Calculated properties

## tetragonal Ta₂CrRuN₂ (space group P4mm, #99)
HSE results
volume per atom: 11 A^3/atom

## orthorhombic InB₄N₅ (space group Imm2, #44)
PET-OMat-S (machine-learned potential) results
volume per atom: 7 A^3/atom

## hexagonal lutetium (space group P6₃/mmc, #194)
HSE12 results
volume per atom: 31 A^3/atom
experiment: volume 29.69 Å³/atom (diffraction)

## rhombohedral Zr₃V₃Au₂ (space group R32, #155)
r²SCAN+D3(BJ) results
volume per atom: 17 A^3/atom

## tetragonal barium disilicide (space group I4₁/amd, #141)
WC results
volume per atom: 25 A^3/atom
experiment: BaSi2 (P-3m1): volume 25.20 Å³/atom (diffraction)

## Sr2NiAgSi6 (space group Amm2)
HSE results
volume per atom: 18 A^3/atom

## monoclinic Sr₂Ca₄TeSe₅ (space group C2, #5)
r²SCAN results
volume per atom: 29 A^3/atom

## trigonal SrVAsO₆ (space group P312, #149)
GGA-PBEsol results
volume per atom: 13 A^3/atom

## trigonal InAl₂PBi₂ (space group P3m1, #156)
PET-MAD-S 1.6 (machine-learned potential) results
volume per atom: 30 A^3/atom

## orthorhombic Sc₄Ag₄AlIn₃ (space group Imm2, #44)
GGA-PBEsol results
remark: doubtful: it relaxed to a cell whose proportions differ from the given one's by over 8%
volume per atom: 20 A^3/atom

## hexagonal Sr₂NiAl₂Ga (space group P-6m2, #187)
OFR2 results
volume per atom: 25 A^3/atom

## Ti2RhPtGa2 (space group P-6m2)
GGA-PBEsol results
volume per atom: 15 A^3/atom

## orthorhombic HfZr₃N₂ (space group Amm2, #38)
r²SCAN+rVV10 results
volume per atom: 16 A^3/atom

## MgY2HfO6 (space group R-3)
PET-OMAD-S (machine-learned potential) results
volume per atom: 12 A^3/atom

## Sc2SnTe (space group C2/m)
GGA-PBEsol results
remark: doubtful: it relaxed to a cell whose proportions differ from the given one's by over 8%
volume per atom: 25 A^3/atom

## tetragonal Ca₂CuSnN (space group P4/mmm, #123)
r²SCAN+D3(BJ) results
volume per atom: 20 A^3/atom

## cubic dititanium carbide
r²SCAN+SOC results
volume per atom: 13 A^3/atom

## orthorhombic oxygen (space group Cmcm, #63), at 1.5 GPa
vdW-DF-cx results
volume per atom: 11 A^3/atom

## LiNbO3-type zinc metagermanate, ε_[11-20] = +2%, uniaxial
PET-OMAD-S (machine-learned potential) results
volume per atom: 10 A^3/atom

## trigonal W₂Nb₂SSe₇ (space group P3m1, #156)
GFN1-xTB (tight binding) results
remark: doubtful: it relaxed to a cell whose proportions differ from the given one's by over 8%
volume per atom: 18 A^3/atom

## orthorhombic Al₃BP₃As (space group Pmm2, #25)
optB86b-vdW results
volume per atom: 19 A^3/atom

## AuAgInSn3 (space group Pmm2)
PET-MAD-S 1.6 (machine-learned potential) results
volume per atom: 25 A^3/atom

## tetragonal digallium pentatelluride (space group I4/m, #87), ε_[001] = +2.4%, uniaxial
r²SCAN results
volume per atom: 33 A^3/atom

## cubic Sn₃Pb₅ (space group P-43m, #215)
PET-OMat-S (machine-learned potential) results
volume per atom: 41 A^3/atom